Within r2SCAN+rVV10, GaSbO4 (P21212) is found to have a formation energy of -1.86 eV/atom.

Ag2NbO3 (Pmma, no. 51) was studied in PET-MAD, harmonic, on a structure that the potential relaxed and DFT didn't, where its lowest optical phonon at Γ (negative if imaginary) by a learned potential equals -261 cm⁻¹, its highest phonon at Γ without the LO shift by a learned potential equals 715 cm⁻¹, its lowest phonon among the waves that double the cell (negative if imaginary) by a learned potential equals -259 cm⁻¹, its most imaginary phonon (negative, or 0 if there is none) by a learned potential equals -261 cm⁻¹ and its top of the phonon spectrum by a learned potential equals 870 cm⁻¹.

In7Ge3 (P-3, no. 147) was studied in DFT (r2SCAN), where its volume equals 25.6 Å³/atom.

Within HSEsol, AgHg2Si2F13 (P-1, no. 2) is found to have a net magnetic moment of 0.00 μB/atom.

Within DFT (r2SCAN), a (103)-oriented CaNi2Si2 surface (I4/mmm, no. 139) (non-spin-polarized) is found to have a work function of 3.83 eV.

Within DFT (r2SCAN), FeSe2 (I-42d) is found to have a volume of 24.7 Å³/atom. When FeSe2 (Pnnm) is measured, the volume is 16.51 Å³/atom (148 K, diffraction).

Within DFT (r2SCAN), SmYMn2AlGe2Si (Amm2, no. 38) is found to have a bulk modulus of 86 GPa.

Mn2CoGe (Cm) was studied in DFT (r2SCAN), where its computed band gap equals 0.00 eV.

CuMgFeRuO6 (P1, no. 1) was studied in DFT (r2SCAN), where its largest atomic moment equals 3.77 μB, its magnetisation equals 0.00 T and its lead of parallel spins over the best other order equals -25 meV per magnetic atom.

Ru2WO6 (P321) was studied in r2SCAN+U, where its density equals 8.18 g/cm³ and its energy above competing phases equals 53 meV/atom.

NiScRhO5 (P3c1, no. 158) was studied in r2SCAN+U, where its net magnetic moment equals 0.00 μB/atom.

ZnAl2SiN4 (Cmc2_1, no. 36) (non-spin-polarized) was studied in DFT (r2SCAN), where its volume equals 10.3 Å³/atom.

Within DFT (r2SCAN), a (102)-oriented YThCrCoSi4 surface (Pmmn, no. 59) is found to have a work function of 3.29 eV.

CuNi2CrO6 (P-1) was studied in r2SCAN+U, where its density equals 5.17 g/cm³.

ScCo2BeB2 (P6/mmm, no. 191) was studied in DFT (r2SCAN), where its shear modulus equals 117 GPa and its Young's modulus equals 289 GPa.

MnFeSn4 (P4/nbm, no. 125) was studied in DFT (r2SCAN), where its computed band gap equals 0.00 eV.

Within r2SCAN+rVV10, Ba5Ti4Ge(BO3)10 (R-3) is found to have a net magnetic moment of 0.00 μB/atom.

Within DFT (r2SCAN), ZrNbO4 (P-42_1m, no. 113) is found to have a shear modulus of 94 GPa and a Young's modulus of 248 GPa.

Within hybrid DFT (HSE06), Cu2SiS3 (Imm2, no. 44) is found to have a computed least direct gap of 1.18 eV. When Cu2SiS3 (Cc) is measured, the band gap is 2.56 eV (powder).

Within r2SCANh, Cu2FeAlO4 (R-3m, no. 166) is found to have a computed least direct gap of 1.36 eV, a density of 5.40 g/cm³ and an energy above competing phases of 28 meV/atom.

Ni3Fe2GeO8 (R-3m, no. 166) was studied in r2SCAN+U, where its formation energy equals -1.58 eV/atom.

VSi2O6 (C2/c) was studied in hybrid DFT (HSE06) (remark: the magnetic order is undecided), where its net magnetic moment equals 0.00 μB/atom.

Within DFT (r2SCAN), FeGa2Al (P42/m) is found to have a net magnetic moment of 0.00 μB/atom.

Within DFT (r2SCAN), Ca2La3Ge5 (C2/m) is found to have a density of 5.49 g/cm³, an energy above competing phases of 27 meV/atom, a cohesive energy of 4.40 eV/atom and a states at Fermi level of 0.50 per eV per atom.

Within DFT (r2SCAN), HfCo2 (P6_3/mmc, no. 194) is found to have a computed band gap of 0.00 eV.

Within r2SCAN+U, Fe3InRh2O9 (R-3c) is found to have a formation energy of -1.47 eV/atom.

Within DFT (r2SCAN), Zn5O4 (P1, no. 1) is found to have a density of 5.84 g/cm³, an energy above competing phases of 47 meV/atom, a cohesive energy of 3.49 eV/atom and a states at Fermi level of 0.04 per eV per atom.

AlIrO3 (C2/m, no. 12) was studied in DFT (r2SCAN), where its formation energy equals -1.84 eV/atom.

VSI (C2/m, no. 12) was studied in r2SCAN+rVV10, where its computed least direct gap equals 0.53 eV.

Within PBEsol+DMFT at 600 K, paramagnetic, Ba2CrNb4O9 (Pmmm, no. 47) (double counting: following, bands: pbesol, kelvin: 600) is found to have a paramagnet's gap by DMFT of 0.0 eV, a lasting local moment by DMFT of 1.55 μB and an instantaneous local moment by DMFT of 2.19 μB.

Within DFT (r2SCAN), V11MnGa6N6 (P31m, no. 157) is found to have a bulk modulus of 155 GPa.

Ba2ZnSb2 (Ibam, no. 72) was studied in HSEsol, where its computed band gap equals 0.73 eV.